* hexagonal HfSiC2 (P6_3mc): HSE06@PBE calculated band gap 1.80 eV
* Sr2N (R-3m): rSCAN (remark: doubtful: it includes the strain energy of another functional's geometry) E_f -0.70 eV per atom
* NaFeO2 (C2/m): GGA-PBEsol mean Fe-site bond distance (CN = 4) 2.002 Å
* cubic CoRu7 (Im-3m): GGA-PBEsol (remark: doubtful) mean atomic volume 13.4 Å³/atom
* Fe2Ti2O7 (C2/m): PBE+U mean atomic volume 12.6 Å³/atom
* tetragonal Fe3Mn (P4/mmm), +3% biaxial strain parallel to (100): GGA-PBEsol mean atomic volume 11.1 Å³/atom
* cubic NiTiSi (F-43m), ε_[111] = +1.6%, uniaxial: GGA-PBEsol strain energy E_s 2.646 meV/atom, uniaxial stress σ (positive in tension) 4.201 GPa
* trigonal ordered Mg0.5Zn0.5O (P3m1), ε_[0001] = +1.2%, uniaxial: DFT-LDA mean atomic volume 11.4 Å³/atom
* rhombohedral Ga4P2AsSb (R3m): GGA-PBEsol (remark: without LO-TO splitting) maximum zone-center phonon frequency (no LO-TO splitting) 355 cm^-1
* monoclinic AlGaSc2S5O (Cm): GGA-PBEsol (remark: without LO-TO splitting) maximum zone-center phonon frequency (no LO-TO splitting) 571 cm^-1
* Al3P2As (Imm2): GGA-PBEsol (remark: without LO-TO splitting) maximum zone-center phonon frequency (no LO-TO splitting) 431 cm^-1
* trigonal InLuN2 (P3m1): HSE calculated min. direct gap 2.136 eV
* trigonal NbSiC2 (P3m1), +0.8% biaxial strain parallel to (0001): GGA-PBE electronic DOS in a window of about ±0.4 eV centered on the Fermi energy 0.358 states/eV per atom, strain energy E_s 1.728 meV/atom, average of the two in-plane principal stresses (tension taken as positive) 2.915 GPa
* antifluorite Na2Se (Fm-3m), +1% biaxial strain in the (110) plane: PET-OMat-S (machine-learned potential) strain energy E_s 0.817 meV/atom, average of the two in-plane principal stresses (tension taken as positive) 0.486 GPa
* tetragonal RhSrBaO4 (I4mm): MACE-MPA-0 (machine-learned potential) c44 38.85 GPa
* cubic TaAlEu2O6 (Fm-3m): PBE+U largest local magnetic moment (spin contribution) 6.730 μ_B
* trigonal ZrSi7C8 (P3m1): PET-OMAD-S (machine-learned potential) lowest optical phonon frequency at Γ (imaginary shown as negative) 16.02 cm^-1
* 4H-carborundum, ε_[0001] = +1%, uniaxial: r²SCAN calculated min. direct gap 3.735 eV; vs experimental value: unstrained SiC (cubic, F-43m): smallest direct gap = 6.0 eV (300 K)
* RuAl2 (I4/mmm): SevenNet-0 (machine-learned potential) mean atomic volume 14.1 Å³/atom
* rhombohedral In3SbTe6 (R3m), same cell size and shape as Bi3SbTe6: DFT-LDA calculated band gap 0.00 eV
* tetragonal PdCd2 (I4/mmm): PET-OMat-S (machine-learned potential) (remark: doubtful: it includes the strain energy of another functional's geometry) E_f -0.27 eV per atom
* ordered MoS1.5Se0.5, sheet: GLLB-SC electron effective mass m* 0.50 m0
* trigonal SnGeSi (P3m1): RPBE mean atomic volume 27.7 Å³/atom
* tetragonal NbTaK2O6 (P4/mmm): GGA-PBE (remark: without LO-TO splitting) maximum zone-center phonon frequency (no LO-TO splitting) 795 cm^-1
* rhombohedral Nb2LiNaO6 (R3), ε_[0001] = -0.8%, uniaxial: GGA-PBEsol m_h* (harmonic average over directions) 2.549 m0, strain energy E_s 0.448 meV/atom, uniaxial stress σ (positive in tension) -1.379 GPa
* Si8GeCSn6 (Cm), +1.6% uniaxial strain along [001]: PET-OMat-S (machine-learned potential) mean atomic volume 24.4 Å³/atom
* tetragonal SnZnO2 (P4mm), same cell size and shape as CdSnO2: rev-vdW-DF2 mean nearest-neighbor separation 2.124 Å, mean Zn-site bond distance (CN = 4) 2.068 Å
* tausonite (strontium titanium trioxide): r²SCAN calculated band gap 2.18 eV; vs experimental value: band gap = 3.2 eV (powder, photoelectrochemical photocurrent spectrum)
* rhombohedral Zr5C2N3 (R-3m): PET-OMat-S (machine-learned potential) (remark: without LO-TO splitting) maximum zone-center phonon frequency (no LO-TO splitting) 614 cm^-1
* trigonal ZnCdMg2O4 (P3m1), +2% biaxial strain parallel to (11-20): GGA-PBEsol mean atomic volume 13.1 Å³/atom
* trigonal ScAgCs2Cl6 (P-3m1): PET-OMat-S (machine-learned potential) mean atomic volume 32.0 Å³/atom
* orthorhombic Ga4N3P (Imm2): PET-OMat-S+D3(BJ) (machine-learned potential) E_f -0.10 eV per atom